anti-CdCl2-type Cs2O (R-3m) (under 3 GPa pressure) was studied in PET-OMAD-S (machine-learned potential), where its average volume per atom equals 27.4 Å³ per atom. Measurements on Cs2O (R-3m) at ambient pressure find a volume of 33.10 Å³/atom (diffraction).
alpha-quartz SiO2 (P3121) (ε_biax = -1.2% in the (0001) plane) was studied in PET-OMAD-S (machine-learned potential), where its elastic strain energy equals 0.954 meV/atom and its mean biaxial stress (tension positive) equals -0.987 GPa.
Within PBEsol, Ba2NBr (C2/m) is found to have a crystal density of 5.430 g/cc, an average nearest-neighbor distance of 2.926 Å and a mean interatomic distance between barium and its 3 nearest neighbouring atoms of 2.767 Å.
BaPb3Se4 (Pm-3m) was studied in PBE (remark: doubtful), where its maximum phonon frequency at Γ (simulation cell) equals 157.1 cm^-1.
Hf2WCN2 (P3m1) (keeping the Nb2WCN2 lattice) was studied in PBEsol, where its room-temperature resistivity equals 34.5 μΩ·cm.
MgZn3Se4 (I-42m) was studied in PBE+D3(BJ), where its hole effective mass (harmonic mean over directions) equals 0.297 mₑ.
Within r²SCAN, B1 ZrC is found to have an electron-phonon mass enhancement parameter λ of 0.192 and an electron mean free path λ (300 K) of 21.07 nm.
InGaN2 (R3m) was studied in PBEsol, where its ΘD (elastic) equals 456.6 K.
tetragonal rutile SnO2 was studied in rigid-ion Morse (force field), where its average volume per atom equals 12.0 Å³ per atom. In experiments on it, the volume is 11.92 Å³/atom (diffraction).
Within HSE06, NaCl-type SrS is found to have a calculated lowest direct bandgap of 3.927 eV. When SrS (Fm-3m) is measured, the smallest direct gap is 4.83 eV (NaCl type, single crystal, 2 K, direct gap at X point).
wurtzite MgSe (under 1.5 GPa pressure) was studied in PBE, where its average volume per atom equals 26.6 Å³ per atom.
cubic CoSe2 was studied in PBEsol, where its bulk elastic modulus equals 130 GPa.
ScAlN2 (P4/nmm) (+0.8% biaxial strain in the (001) plane) was studied in r²SCAN, where its calculated lowest direct bandgap equals 0.641 eV.
Within PBEsol, Rb4I3F (Pm-3m) is found to have an arithmetic mean of the Voigt and Reuss shear moduli of 5.98 GPa, an E_Hill of 15.37 GPa, a maximum phonon frequency at Γ (simulation cell) of 98.54 cm^-1, a Poisson's ratio (Hill) of 0.285, a polycrystalline longitudinal sound velocity of 2.399 km s⁻¹ and a polycrystalline transverse sound velocity of 1.316 km s⁻¹.
fcc Pt was studied in r²SCAN, where its average volume per atom equals 15.3 Å³ per atom. When it is measured, the volume is 15.08 Å³/atom (diffraction).
Within r²SCAN, cubic ZnS is found to have a calculated lowest direct bandgap of 2.711 eV. As measured, it has a band gap of 3.8 eV (zincblende, direct).